Simulation summary

We ran PET-OMAD-S (machine-learned potential) on trigonal MgZn₂SeTe₂ in P3m1 (+2.4% uniaxial strain along [0001]) and found that its direction-averaged lattice contribution to the thermal conductivity at 300 K is 6.497 W m-1 K-1, its lattice thermal conductivity perpendicular to the c axis at 300 K is 6.530 W m-1 K-1, its c-axis component of the lattice thermal conductivity tensor at 300 K is 6.433 W m-1 K-1 and its directionally averaged lattice thermal conductivity at 300 K without isotope scattering is 6.706 W m-1 K-1.
When rhombohedral NaVCl₆ in R-3 is calculated with r²SCAN (remark: doubtful), the m_h* (harmonic average over directions) is 2.852 m₀.
When trigonal SrFe₂O₆ in P-31m is calculated with HSE (remark: not the ground state), the calculated E_g is 2.31 eV.
We ran GGA-PBEsol on cubic HfAuGa in F-43m (remark: without LO-TO splitting) and found that its maximum zone-center phonon frequency (no LO-TO splitting) is 175 cm⁻¹.
When trigonal CaMg₂P₂O₈ in P-3 is calculated with r²SCAN (remark: doubtful), the m_h* (harmonic average over directions) is 4.108 m₀.
We ran PET-OMAD-S (machine-learned potential) on Ir4Tl4AlB in C2/m and found that its incompressibility is 137 GPa.
When RbK4AgO2Te in P4/mmm is calculated with r²SCAN, the mean high-frequency relative permittivity is 3.206 and the static refractive index n(0) averaged over directions is 1.791.
When tetragonal ZnNiP in I4/mmm is calculated with GGA-PBEsol, the incompressibility is 144 GPa.
When tetragonal Cs₂SrMnI₅Br in I4mm is calculated with MACE-MPA-0 (machine-learned potential), the maximum phonon frequency at Γ (simulation cell) is 162.3 cm⁻¹.
We ran HSE on hexagonal Mn₂Ge in P6₃/mmc (+4.5% shear strain between [0001] and [11-20]) and found that its density of electronic states g(E) within roughly 0.2 eV on either side of the Fermi level is 0.611 states/eV per atom, its spin polarization near E_F is -51.43 % and its largest single-site spin moment (m_max) is 4.256 Bohr magnetons.
When rhombohedral SrCd₃In₆O₁₂Te in R3m is calculated with GGA-PBEsol, the incompressibility is 68 GPa.
We ran r²SCAN on rhombohedral CsScTe₂ in R3m (remark: without LO-TO splitting) and found that its maximum zone-center phonon frequency (no LO-TO splitting) is 235 cm⁻¹.
We ran GGA-PBEsol on tetragonal Li₂CdSiTe₄ in I-42m (remark: doubtful) and found that its m_h* (harmonic average over directions) is 0.372 m₀.
We ran HISS on orthorhombic RuPtO₄ in Cmmm (-1.2% biaxial strain in the (001) plane) (remark: doubtful: the run may have ended in a false, metastable or unconverged electronic or spin state) and found that its calculated smallest valence-to-conduction band gap at the same k-point is 0.844 eV.
We ran LAK on tetragonal CaNiAlSi₂ in I-4m2 (on the lattice of CaPdAlSi2) and found that its density of electronic states g(E) within roughly 0.2 eV on either side of the Fermi level is 0.254 states/eV per atom.
We ran DFT-LDA on Ba2LiCu in P4/mmm and found that its volume is 32.2 Å³ per atom.
We ran DFT-LDA on tetragonal osmium dioxide in P4₂/mnm (+1.8% shear strain between [110] and [001]) and found that its density of electronic states g(E) within roughly 0.2 eV on either side of the Fermi level is 0.528 states/eV per atom.
We ran DFT-LDA on tetradymite-type Sb₂SeTe₂ in R-3m (+6.75% shear strain between [1-100] and [0001]) (remark: without LO-TO splitting) and found that its maximum zone-center phonon frequency (no LO-TO splitting) is 182 cm⁻¹. In experiments on unstrained Sb2SeTe2 (rhombohedral tetradymite-type, R-3m), the highest zone-centre phonon is 168 cm⁻¹ (300 K, polarised micro-Raman).
We ran GGA-PBEsol on CuAuGa2S4 in I-4 and found that its lowest zone-centre optic mode frequency (negative when imaginary) is 27.05 cm⁻¹.
We ran HSE on tetragonal CaZnSiTe₄ in I-4 and found that its calculated E_g is 2.23 eV.
When tetragonal Pt₂AgAu₅ in I4/mmm (-2% uniaxial strain along [110]) is calculated with r²SCAN, the density of electronic states g(E) within roughly 0.2 eV on either side of the Fermi level is 0.374 states/eV per atom, the ΔE vs. the undeformed cell is 0.855 meV atom⁻¹ and the applied uniaxial stress (σ > 0 for tension) is -0.848 GPa.
When triclinic ZrTaW₈ in P-1 is calculated with HSE (remark: without LO-TO splitting), the maximum zone-center phonon frequency (no LO-TO splitting) is 279 cm⁻¹.
We ran PET-OMAD-S (machine-learned potential) on monoclinic Cu₄Hg₂SiGeS₈ in Pm and found that its incompressibility is 78 GPa.
We ran GGA-PBEsol on tetragonal TaGeSi in I4mm and found that its enthalpy of formation is -0.37 eV/atom.